Mo3VS6Se2 (space group P-6m2), neutral H interstitial defect (H(i)), 36-atom supercell, elemental reference states by SevenNet-l3i5 (machine-learned potential) (remark: doubtful: it includes the strain energy of another functional's geometry) → energy of formation 1.34 eV
ZrSn3S7Se (space group Pm) by rVV10 → calculated direct gap Eg,dir 0.544 eV
Sc3Zn2Ga (space group P-3m1), neutral N interstitial defect (N(i)), 36-atom supercell, elemental reference states by DFT (r2SCAN) → energy of formation -1.99 eV
V2Nb3Ta2C7 (space group R3m) by HLE17 → DOS near EF (about ±0.4 eV) 0.498 states/eV per atom
BaVRuO6 (space group P312) by HSE12 (remark: not the ground state) → calculated band gap 2.17 eV
Pd4Au3Al (space group I4/mmm) by PET-OMat-S (machine-learned potential) → average volume per atom 16.1 Å3/atom
Hf2ZrRh (space group P4/mmm) by r2SCAN+SOC → DOS near EF (about ±0.4 eV) 0.943 states/eV per atom
CdHg2Mg2S4Se (space group Imm2) by DFT (r2SCAN) → heat of formation -0.77 eV atom⁻¹
La2BiO2 (space group I4/mmm), C substituting for O, 1 in 10 by MS1 → DOS near EF (about ±0.4 eV) 0.296 states/eV per atom
Ba3PtAs4 (space group Immm), neutral Ba vacancy (VBa) (8-fold site), 40-atom supercell, elemental reference states by mBEEF (remark: doubtful: it includes the strain energy of another functional's geometry) → energy of formation 3.36 eV
NbSn2 (space group I4/mmm), (001)-oriented surface, slab thickness = 4.6 Å by DFT (r2SCAN) → surface energy 1.01 J/m2
Al6As5Sb (space group R3), neutral Sb self-interstitial (Sb(i)), 48-atom host supercell by MVS → total spin magnetic moment of the cell 1 Bohr magnetons, largest local magnetic moment (spin contribution) 0.214 Bohr magnetons
LiPoO2Br (space group P21/m), (010)-oriented surface, slab thickness = 6.1 Å by DFT (PBEsol) → IP 6.09 eV
LiCl2 (space group P-1), Mg dopant on a Li site (MgLi), on 1 of 8 sublattice sites by DFT-LDA → total spin magnetic moment of the cell 1 Bohr magnetons, largest local magnetic moment (spin contribution) 0.428 Bohr magnetons
PbSe2 (space group I4/mcm), Ge substituting for Se, 1 in 16 by vdW-DF2 → substitutional energy 1.19 eV
chalcopyrite CuAlS2 (space group I-42d), Pb substituting for Al, 1 in 8 by hybrid DFT (HSE06) → calculated largest energy gap near the Fermi level 1.952 eV, calculated HOMO-LUMO gap 0.000 eV; vs experiment: undoped CuAlS2 (I-42d): band gap = 3.49 eV (300 K, optical)